First-principles data

| Compound | Space group | Functional | Volume [Å³ per atom] | observed |
|---|---|---|---|---|
| NaAlSiO4 | P-6 | DFT-r2SCAN | 8.7 | NaAlSiO4 (P32): volume 13.44 Å³/atom (300 K, diffraction) |